When a 2D sheet of AlCuTe2 (εyy = +6%, other strain components zero, y in-plane and ⊥ shortest lattice vector) is calculated with HSEsol, the calculated VBM–CBM gap is 1.3 eV. When a 2D sheet of Ba2GeSe4Sn is calculated with HSE06@PBE, the calculated VBM–CBM gap is 0.7 eV. We ran PBEsol on Al5As3InP3 (P1) and found that its calculated VBM–CBM gap is 1.4 eV. We ran HSE06@PBE on AlInN2 (R3m) (P = 1 GPa) and found that its calculated VBM–CBM gap is 1.9 eV. Experimentally, Al0.5In0.5N (alloy, wurtzite, P63mc) has an optical gap of 2.56 eV (film, sputtered on sapphire, degenerate n-type 10^20-10^21 cm-3, Burstein-Moss shifted). When orthorhombic GeNi (Pnma) (ε_[100] = +1.6%, uniaxial) is calculated with r2SCAN, the calculated VBM–CBM gap is 0.0 eV. When AlGa3O6 (Cm) (-3% (001) biaxial strain) is calculated with HSE06@PBE, the calculated VBM–CBM gap is 4.7 eV. In the lab, Al0.5Ga1.5O3 (alloy, monoclinic beta, C2/m) shows a band gap of 5.15 eV (film, XPS energy loss onset). We ran optB86b-vdW on SnGeO4 (P-3m1) and found that its calculated VBM–CBM gap is 1.5 eV. We ran HSE06 on rutile GeO2 (P42/mnm) (at 2.5 GPa) and found that its calculated VBM–CBM gap is 3.7 eV. Experiment gives GeO2 (rutile, P42/mnm) at ambient pressure a band gap of 4.68 eV.